DFT results

formula & space group & functional & result & expt. \\
\hline
LiInTeSe & I212121 & DFT-HSE06 & calculated E$_g$^dir 2.40 eV & - \\
bridgmanite (MgO$_3$Si) & - & r2SCAN0 & calculated E$_g$^dir 9.83 eV; density 4.19 g/cm3; ΔE vs. competing phases 194 meV per atom & density = 4.107 g/cm³ (perovskite, orthorhombic Pbnm, from unit cell); MgO3Si (enstatite, Pbca): band gap = 8.8 eV (300 K, normal-incidence specular reflectance) \\
tetragonal Na$_3$S$_4$Sb & #121 & DFT-HSE06 & calculated E$_g$^dir 3.49 eV; density 2.29 g/cm3 & - \\
hexagonal N$_2$W & #187 & DFT-HSE06 & calculated E$_g$^dir 1.99 eV & - \\
LaSbOTe2 & R-3m & DFT-HSE06 & calculated E$_g$^dir 1.31 eV & - \\
PbO & Cmcm & DFT-PBE & calculated E$_g$^dir 1.92 eV & PbO (P4/nmm): smallest direct gap = 2.84 eV (300 K, optical absorption) \\
Pb3Te2Se & Imm2 & DFT-HSE06 & calculated E$_g$^dir 1.02 eV & - \\
monoclinic Cs$_2$PPdSb & #11 & DFT-HSE06 & calculated E$_g$^dir 1.62 eV & - \\